Calculated properties

Formula; Space group; Case; Theory; Remark; Result; experiment
triclinic LuSeO3F; P-1; -0.5% biaxial strain parallel to (001); r²SCAN; -; "length of lattice vector a 4.269 Å; unit-cell parameter b 6.416 Å; cell parameter along the c axis 6.829 Å; mass per unit volume 5.780 g cm⁻³; mean nearest-neighbour (NN) spacing 1.850 Å; smallest first-neighbour distance of oxygen 1.676 Å"; LuSeO3F (P-1): a = 6.449, b = 6.844, c = 4.28 Å (on the paper's own axes)
famatinite (Cu3SbS4); -; -; r²SCAN; -; "length of lattice vector a 5.370 Å; cell parameter along the c axis 10.74 Å; mass per unit volume 4.724 g cm⁻³; mean nearest-neighbour (NN) spacing 2.307 Å; smallest first-neighbour distance of sulfur 2.287 Å; longest S bond length in the first coordination shell 2.439 Å"; a = 5.38 Å (298 K), density 4.69 g/cm³ (famatinite, 299 K, X-ray cell volume)
MgNi2O4; Fd-3m; -; r²SCAN; -; "length of lattice vector a 8.205 Å; mass per unit volume 4.947 g cm⁻³; mean nearest-neighbour (NN) spacing 1.952 Å"; -
β-NbPt3; -; at 15 GPa; r²SCAN; -; "length of lattice vector a 4.820 Å; unit-cell parameter b 5.483 Å; cell parameter along the c axis 9.195 Å; mass per unit volume 18.86 g cm⁻³; mean nearest-neighbour (NN) spacing 2.720 Å; smallest first-neighbour distance of niobium 2.700 Å"; NbPt3 (P21/m): b = 5.537 Å (on the paper's own axes)
orthorhombic Pt2CoPdNi4Si4; Fmm2; -; r²SCAN; -; "length of lattice vector a 6.985 Å; unit-cell parameter b 7.003 Å; cell parameter along the c axis 12.00 Å; mass per unit volume 10.21 g cm⁻³; mean nearest-neighbour (NN) spacing 2.295 Å"; -
orthorhombic In2Au4SbBi; Fmmm; -; PBEsol; -; "length of lattice vector a 7.667 Å; unit-cell parameter b 8.408 Å; cell parameter along the c axis 11.45 Å; mass per unit volume 12.13 g cm⁻³; mean nearest-neighbour (NN) spacing 2.828 Å"; -
triclinic Mg2ZnCoF8; P-1; -; r²SCAN; -; "length of lattice vector a 4.658 Å; unit-cell parameter b 5.575 Å; cell parameter along the c axis 5.576 Å; mass per unit volume 4.033 g cm⁻³; mean nearest-neighbour (NN) spacing 1.984 Å; smallest first-neighbour distance of cobalt 1.998 Å"; -
elpasolite Cs2KTbCl6; -; -; PBEsol; -; "length of lattice vector a 11.11 Å; mass per unit volume 3.277 g cm⁻³; mean nearest-neighbour (NN) spacing 2.910 Å"; a = 11.16 Å (elpasolite (cubic K2NaAlF6 type), powder X-ray diffraction)
rhombohedral Co4Pd; R-3m; NSP calculation; PBEsol; -; "length of lattice vector a 2.502 Å; cell parameter along the c axis 30.25 Å; mass per unit volume 10.39 g cm⁻³; mean nearest-neighbour (NN) spacing 2.404 Å"; -
rhombohedral Sc4PtPd2Zn; R-3m; -; r²SCAN; -; "length of lattice vector a 4.662 Å; cell parameter along the c axis 22.92 Å; mass per unit volume 7.542 g cm⁻³; mean nearest-neighbour (NN) spacing 2.827 Å"; -
monoclinic C7H10O5; P21; -; r2SCAN+D3(BJ); -; "length of lattice vector a 5.171 Å; unit-cell parameter b 7.686 Å; cell parameter along the c axis 9.620 Å; mass per unit volume 1.516 g cm⁻³; mean nearest-neighbour (NN) spacing 1.144 Å; lattice parameter β (conventional cell) 93.67 degrees"; -
hexagonal N; P63/mmc; -; HSE06+D3; -; "length of lattice vector a 3.668 Å; mass per unit volume 1.075 g cm⁻³; mean nearest-neighbour (NN) spacing 1.102 Å; smallest first-neighbour distance of nitrogen 1.102 Å; longest N bond length in the first coordination shell 1.102 Å"; a = 4.046, c = 6.629 Å (β-N), density 0.995 g/cm³ (β, hexagonal, X-ray)
monoclinic Hf5TiRh8In2; P2/m; +2.4% biaxial strain parallel to (100); r²SCAN; -; "length of lattice vector a 7.786 Å; unit-cell parameter b 4.617 Å; cell parameter along the c axis 8.245 Å; mass per unit volume 11.96 g cm⁻³; mean nearest-neighbour (NN) spacing 2.661 Å; smallest first-neighbour distance of indium 2.752 Å"; -
beta-Nb2C; -; at 3 GPa; r²SCAN; -; "length of lattice vector a 5.409 Å; cell parameter along the c axis 4.927 Å; mass per unit volume 7.895 g cm⁻³; mean nearest-neighbour (NN) spacing 2.180 Å; smallest first-neighbour distance of niobium 2.177 Å; longest Nb bond length in the first coordination shell 2.200 Å"; "Nb2C (hexagonal) at ambient pressure: density 7.8 g/cm³ (298 K); Nb2C (hexagonal, P-31m) at ambient pressure: a = 5.417, c = 4.972 Å"
orthorhombic ScFeAl2; Cmcm; (001)-layered antiferromagnetic order; PBEsol; -; "length of lattice vector a 3.812 Å; unit-cell parameter b 9.354 Å; cell parameter along the c axis 7.019 Å; mass per unit volume 4.107 g cm⁻³; mean nearest-neighbour (NN) spacing 2.500 Å"; -
Cu2Sb-type MnAlGe; P4/nmm; -0.75% biaxial strain in the (001) plane; PBEsol; -; "length of lattice vector a 3.819 Å; cell parameter along the c axis 5.853 Å; mass per unit volume 6.012 g cm⁻³; mean nearest-neighbour (NN) spacing 2.504 Å; smallest first-neighbour distance of aluminum 2.519 Å; longest Al bond length in the first coordination shell 2.703 Å"; "unstrained MnAlGe (P4/nmm): a = 3.914 Å; unstrained MnAlGe (tetragonal, P4/nmm): density 5.65 g/cm³"
D022 NbPd3; I4/mmm; -3% biaxial strain parallel to (110); r²SCAN; -; "length of lattice vector a 3.906 Å; cell parameter along the c axis 7.787 Å; mass per unit volume 11.54 g cm⁻³; mean nearest-neighbour (NN) spacing 2.679 Å; smallest first-neighbour distance of niobium 2.679 Å; longest Nb bond length in the first coordination shell 2.842 Å"; unstrained NbPd3 (D022, I4/mmm): a = 3.895, c = 7.913 Å
trigonal Rb2LiCrH6; P-3m1; -; PBEsol; -; "length of lattice vector a 5.882 Å; cell parameter along the c axis 4.954 Å; mass per unit volume 2.640 g cm⁻³; mean nearest-neighbour (NN) spacing 2.003 Å"; -
monoclinic Cu2In; C2/m; -; PBEsol; -; "length of lattice vector a 9.878 Å; unit-cell parameter b 3.019 Å; cell parameter along the c axis 6.361 Å; mass per unit volume 9.072 g cm⁻³; mean nearest-neighbour (NN) spacing 2.555 Å; lattice parameter β (conventional cell) 111.0 degrees"; -
monoclinic V3NiO8; Cm; -; r²SCAN; -; "length of lattice vector a 11.81 Å; unit-cell parameter b 3.715 Å; cell parameter along the c axis 6.368 Å; mass per unit volume 4.214 g cm⁻³; mean nearest-neighbour (NN) spacing 1.774 Å; lattice parameter β (conventional cell) 106.7 degrees"; -
tetragonal MgCd2Hg2Te5; I-4m2; uniaxial [001] strain of +2%; HSE06; -; "length of lattice vector a 4.596 Å; cell parameter along the c axis 33.30 Å; mass per unit volume 6.083 g cm⁻³; mean nearest-neighbour (NN) spacing 2.832 Å; smallest first-neighbour distance of tellurium 2.805 Å; longest Te bond length in the first coordination shell 2.850 Å"; -
rhombohedral CdHg3MgTe5; R3m; at 1.5 GPa; r²SCAN; -; "length of lattice vector a 4.585 Å; cell parameter along the c axis 55.90 Å; mass per unit volume 6.737 g cm⁻³; mean nearest-neighbour (NN) spacing 2.797 Å"; -
orthorhombic AgPS; Pnma; at 2 GPa; HSE06; -; "length of lattice vector a 11.91 Å; unit-cell parameter b 3.485 Å; cell parameter along the c axis 5.855 Å; mass per unit volume 4.670 g cm⁻³; mean nearest-neighbour (NN) spacing 2.172 Å; smallest first-neighbour distance of phosphorus 2.051 Å"; -
cubic YbPt; Pm-3m; +1.2% biaxial strain parallel to (111); r²SCAN; doubtful; "length of lattice vector a 3.455 Å; mean nearest-neighbour (NN) spacing 2.947 Å; smallest first-neighbour distance of platinum 2.947 Å; longest Pt bond length in the first coordination shell 3.007 Å; strain perpendicular to the (111) plane -1.078 %"; -
trigonal CrTiNbN3; P3m1; -; PBEsol; -; "length of lattice vector a 3.004 Å; cell parameter along the c axis 7.232 Å; mass per unit volume 6.898 g cm⁻³; mean nearest-neighbour (NN) spacing 2.087 Å; smallest first-neighbour distance of nitrogen 2.055 Å; longest N bond length in the first coordination shell 2.189 Å"; -
monoclinic La4CoAg2; C2/m; at 6 GPa; r²SCAN; -; "length of lattice vector a 11.24 Å; unit-cell parameter b 5.123 Å; cell parameter along the c axis 6.287 Å; mass per unit volume 8.112 g cm⁻³; mean nearest-neighbour (NN) spacing 2.650 Å"; -
FeCoSe3; Cmc21; -; PBEsol; -; "length of lattice vector a 3.466 Å; unit-cell parameter b 18.30 Å; cell parameter along the c axis 4.842 Å; mass per unit volume 7.607 g cm⁻³; mean nearest-neighbour (NN) spacing 2.306 Å"; -
orthorhombic Nb3GaN; Cmcm; +0.8% biaxial strain parallel to (001); r²SCAN; -; "length of lattice vector a 3.327 Å; unit-cell parameter b 10.65 Å; cell parameter along the c axis 8.280 Å; mass per unit volume 8.210 g cm⁻³; mean nearest-neighbour (NN) spacing 2.274 Å; smallest first-neighbour distance of niobium 2.132 Å"; -
tetragonal Sc2Pd2Pb; P4/mbm; +1.5% biaxial strain parallel to (110); r²SCAN; -; "length of lattice vector a 7.658 Å; cell parameter along the c axis 3.370 Å; mass per unit volume 8.572 g cm⁻³; mean nearest-neighbour (NN) spacing 2.824 Å; smallest first-neighbour distance of lead 2.988 Å; longest Pb bond length in the first coordination shell 3.370 Å"; -
Ag2GeSSe2; Cmc21; -1.2% biaxial strain in the (001) plane; HSE06; -; "length of lattice vector a 12.30 Å; unit-cell parameter b 7.158 Å; cell parameter along the c axis 6.643 Å; mass per unit volume 5.431 g cm⁻³; mean nearest-neighbour (NN) spacing 2.385 Å; smallest first-neighbour distance of silver 2.565 Å"; -
orthorhombic Ti3CrCN; Amm2; moments aligned ↑↑↓; PBEsol; -; "length of lattice vector a 2.985 Å; unit-cell parameter b 6.993 Å; cell parameter along the c axis 6.670 Å; mass per unit volume 5.285 g cm⁻³; mean nearest-neighbour (NN) spacing 1.995 Å"; -
orthorhombic SnGeCSi5; P222; uniaxial [001] strain of +1.5%; r²SCAN; -; "length of lattice vector a 5.245 Å; unit-cell parameter b 5.333 Å; cell parameter along the c axis 5.464 Å; mass per unit volume 3.736 g cm⁻³; mean nearest-neighbour (NN) spacing 2.180 Å; smallest first-neighbour distance of silicon 2.031 Å"; -